DFT results

We ran r2SCAN+rVV10 on Ca6Hg5Tl (Immm, #71) and found that its compression modulus is 44 GPa. We ran r2SCAN+U on FeVMoO7 (P-1, #2) and found that its compression modulus is 77 GPa. When Ta4Tc (I4/m, #87) is calculated with r2SCAN meta-GGA, the compression modulus is 226 GPa. In experiments on CH4N2S (Pnma), the bulk modulus is 7.56 GPa (single crystal, 293 K, from the ultrasonic elastic constants of Haussühl & Pähl). We ran r2SCAN+rVV10 on thiourea (CH4N2S) (Pnma, #62) and found that its compression modulus is 12 GPa. We ran r2SCAN meta-GGA on Mg2TaN3 (Cmc21) and found that its compression modulus is 130 GPa. When SnSb3 (R-3m, #166) is calculated with r2SCAN meta-GGA, the compression modulus is 31 GPa. We ran r2SCAN meta-GGA on Ta4Ni2N (Fd-3m, #227) and found that its compression modulus is 260 GPa. We ran r2SCAN meta-GGA on TbCuW2O8 (P-1, #2) and found that its compression modulus is 123 GPa. When Tb5Zn4Tl (P4/mmm, #123) is calculated with r2SCAN meta-GGA, the compression modulus is 65 GPa. We ran r2SCAN+rVV10 on Cr3Si-type V3Ni and found that its compression modulus is 209 GPa. When PbSc2O2 (I4/mmm, #139) is calculated with r2SCAN+rVV10, the compression modulus is 78 GPa. We ran r2SCAN meta-GGA on TbFe4Al8 (I4/mmm, #139) and found that its compression modulus is 119 GPa. We ran r2SCAN+rVV10 on HgGeTe (Imm2, #44) and found that its compression modulus is 44 GPa. When LiAsSe2 (Cc) is calculated with r2SCAN meta-GGA, the compression modulus is 23 GPa. We ran r2SCAN meta-GGA on Mg2NbN3 (C2/c) and found that its compression modulus is 155 GPa. When NdCu4Ag (F-43m, #216) is calculated with r2SCAN meta-GGA, the compression modulus is 112 GPa.